Calculated properties

Crystal  Space group  Case  Theory  Remark  V/N [Å³ per atom]  expt.
normal spinel magnesium gallium oxide  -  -  PBEsol  -  10.5  -
ordered GaAs0.8Sb0.2  Cm, No. 8  -  PBEsol  -  23.8  -
lonsdaleite-type elemental tin  -  -  GFN1-xTB (tight binding)  -  34.5  Sn (I41/amd): volume = 27.06 Å³/atom (298 K, diffraction)
β-lithium aluminide  -  +2.25% isotropic strain within the (110) plane  BLYP  -  17.2  -
BeZn3Se2Te2  Pmm2, No. 25  under 3 GPa  PBEsol  -  22.5  -
TaZr2C3  P4/nmm  -  PBEsol  -  12.1  -
Na2AuCoO4  Cm  +1.5% biaxial strain in the (100) plane  CHGNet 0.3.0+D3(BJ) (machine-learned potential)  doubtful: it relaxed to a cell whose proportions differ from the given one's by over 8%  13.7  -
Sr2OsGa  R3m, No. 160  -  PBEsol  -  32.0  -
VRh  Cmmm, No. 65  -  PET-OMAD-S (machine-learned potential)  -  13.1  VRh (P4/mmm): volume = 13.58 Å³/atom (diffraction)
V2Ag3Zn  P4/mmm, No. 123  -  PET-OMAD-S (machine-learned potential)  not the ground state  14.9  -
Ba2Bi  I4/mmm, No. 139  -  PBEsol  -  42.9  -
Hf2Nb5  R-3m  -  HSE06  -  19.1  -
Zr2PtSi2  Immm, No. 71  -  BEEF-vdW  -  17.1  -
Lu2C3N6  C2/m, No. 12  -  MS1  -  12.1  Lu2C3N6 (R32): volume = 15.16 Å³/atom (293 K, diffraction)
2H-tungsten(IV) sulfide  P6_3/mmc, No. 194  -  rVV10  -  18.6  volume = 17.68 Å³/atom (diffraction)
TiRuNiAl  F-43m, No. 216  -  optB88-vdW  -  13.5  -